1. TiTaSi (Pnma, No. 62), at the lattice parameters of HfTaSi: PW91 density of states within about 0.4 eV of the Fermi energy 0.636 states/eV per atom
2. Co6ZrSiGe5 (P6mm, No. 183), 10 GPa: DFT-PBE density of states within about 0.4 eV of the Fermi energy 0.674 states/eV per atom
3. WTa3O8 (Cmmm, No. 65), (001) plane strained biaxially by +2%: DFT-PBE density of states within about 0.4 eV of the Fermi energy 0.426 states/eV per atom, total energy per atom referenced to zero strain 13.44 meV/atom, mean in-plane normal stress in the tension-positive convention 9.499 GPa
4. Sn (Fm-3m): PW91 density of states within about 0.4 eV of the Fermi energy 0.545 states/eV per atom
5. La3Ni4Si4 (Immm, No. 71), (001) plane strained biaxially by +1%: DFT-PBE density of states within about 0.4 eV of the Fermi energy 0.786 states/eV per atom
6. HfNb3O8 (Cmmm, No. 65), -0.8% axial strain in the [100] direction: DFT-PBE density of states within about 0.4 eV of the Fermi energy 0.560 states/eV per atom
7. Cu2SSe (P3m1, No. 156): DFT-PBE density of states within about 0.4 eV of the Fermi energy 0.357 states/eV per atom
8. VMoO5 (P4/n, No. 85), +1.2% shear deformation between [001] and [110]: DFT (LDA) density of states within about 0.4 eV of the Fermi energy 0.233 states/eV per atom, spin polarization near the Fermi level 24.87 %, maximum local spin moment 0.603 μB [experimental value: unstrained VMoO5 (P4/n): ordered moment 0.41 μB (for V, 2 K, neutron powder diffraction)]
9. Ga2NSb (P3m1, No. 156): DFT-PBE density of states within about 0.4 eV of the Fermi energy 0.322 states/eV per atom
10. V4CP2 (P-62m, No. 189): SCAN density of states within about 0.4 eV of the Fermi energy 0.610 states/eV per atom
11. Ti2W2AlC3 (P3m1, No. 156): DFT-r2SCAN density of states within about 0.4 eV of the Fermi energy 0.279 states/eV per atom
12. Si8C3Ge5 (Pm, No. 6): DFT-PBEsol density of states within about 0.4 eV of the Fermi energy 0.161 states/eV per atom
13. HfZrAs2P2 (Pm, No. 6), +2.4% uniaxial deformation along [100], cell otherwise fixed: DFT-PBE density of states within about 0.4 eV of the Fermi energy 0.165 states/eV per atom, total energy per atom referenced to zero strain 6.430 meV/atom, uniaxial tensile stress (negative in compression) 4.784 GPa
14. NbMoWTiO8 (Pm, No. 6): DFT-PBEsol density of states within about 0.4 eV of the Fermi energy 0.498 states/eV per atom
15. BaLaAu10 (Pmmm, No. 47): DFT-r2SCAN density of states within about 0.4 eV of the Fermi energy 0.388 states/eV per atom
16. CrTiCN (Cm, No. 8), (001) plane strained biaxially by +1.5%: DFT-PBEsol density of states within about 0.4 eV of the Fermi energy 0.378 states/eV per atom, maximum local spin moment 1.799 μB, total energy per atom referenced to zero strain 7.274 meV/atom, mean in-plane normal stress in the tension-positive convention 8.671 GPa
17. Pb3HfNb2O9 (Cmmm, No. 65), -3% (001) biaxial strain, out-of-plane dimension fixed: WC density of states within about 0.4 eV of the Fermi energy 0.289 states/eV per atom, total energy per atom referenced to zero strain 39.02 meV/atom, mean in-plane normal stress in the tension-positive convention -16.85 GPa
18. Cr2AgTe4 (Fd-3m, No. 227), (001) plane strained biaxially by +1%: DFT-PBEsol density of states within about 0.4 eV of the Fermi energy 0.329 states/eV per atom, spin polarization near the Fermi level 37.81 %, maximum local spin moment 2.905 μB, total energy per atom referenced to zero strain 1.002 meV/atom, mean in-plane normal stress in the tension-positive convention 0.635 GPa
19. WGe2SiO8 (Immm, No. 71), (001) plane strained biaxially by -1.2%: DFT (LDA) density of states within about 0.4 eV of the Fermi energy 0.217 states/eV per atom, total energy per atom referenced to zero strain 5.291 meV/atom, mean in-plane normal stress in the tension-positive convention -7.701 GPa
20. Fe4AsP (P4mm, No. 99), (001) plane strained biaxially by +2.4%: revPBE density of states within about 0.4 eV of the Fermi energy 0.959 states/eV per atom, maximum local spin moment 2.207 μB
21. Ti2Hf3Nb2C7 (Imm2, No. 44), (001) plane strained biaxially by +0.75%: DFT-PBEsol density of states within about 0.4 eV of the Fermi energy 0.246 states/eV per atom, total energy per atom referenced to zero strain 2.271 meV/atom, mean in-plane normal stress in the tension-positive convention 4.440 GPa
22. Ta4S3Se5 (Pm), +1% biaxial strain in the (001) plane: PBE+D3(BJ) (remark: doubtful) density of states within about 0.4 eV of the Fermi energy 0.620 states/eV per atom
23. W3CrO12 (P4/mmm), on the lattice of W3MoO12: DFT-PBEsol (remark: doubtful) density of states within about 0.4 eV of the Fermi energy 0.320 states/eV per atom
24. Li3Ru3PdO8 (R-3m, No. 166), at the lattice parameters of Li3Fe3PdO8: SCAN (remark: doubtful: the run may have ended in a false, metastable or unconverged electronic or spin state) density of states within about 0.4 eV of the Fermi energy 0.645 states/eV per atom, maximum local spin moment 0.000 μB
25. Zr4Ti2NbN7 (R-3m, No. 166): DFT-PBE density of states within about 0.4 eV of the Fermi energy 0.398 states/eV per atom
26. B6Al2P7As (P3m1, No. 156): r2SCAN+rVV10 density of states within about 0.4 eV of the Fermi energy 0.143 states/eV per atom
27. Cu2SnO4 (Fd-3m): DFT (LDA) density of states within about 0.4 eV of the Fermi energy 0.862 states/eV per atom, maximum local spin moment 0.000 μB
28. W2MoVS8 (Pmm2, No. 25), +1.5% (010) biaxial strain, out-of-plane dimension fixed: GFN1-xTB (tight binding) density of states within about 0.4 eV of the Fermi energy 0.411 states/eV per atom, total energy per atom referenced to zero strain 4.373 meV/atom, mean in-plane normal stress in the tension-positive convention 2.583 GPa
29. Pt10Zn3Sn3 (Amm2, No. 38): rev-vdW-DF2 density of states within about 0.4 eV of the Fermi energy 0.309 states/eV per atom
30. CoNi7Ge4Si4 (Pm, No. 6), (010) plane strained biaxially by +1%: DFT (LDA) density of states within about 0.4 eV of the Fermi energy 0.317 states/eV per atom
31. Ti5Mo2C3N4 (Cm), -3% biaxial strain in the (001) plane: DFT-PBEsol density of states within about 0.4 eV of the Fermi energy 0.380 states/eV per atom, mean in-plane normal stress in the tension-positive convention -19.20 GPa
32. SnSi5C3Ge3 (P3m1): DFT-PBE density of states within about 0.4 eV of the Fermi energy 0.128 states/eV per atom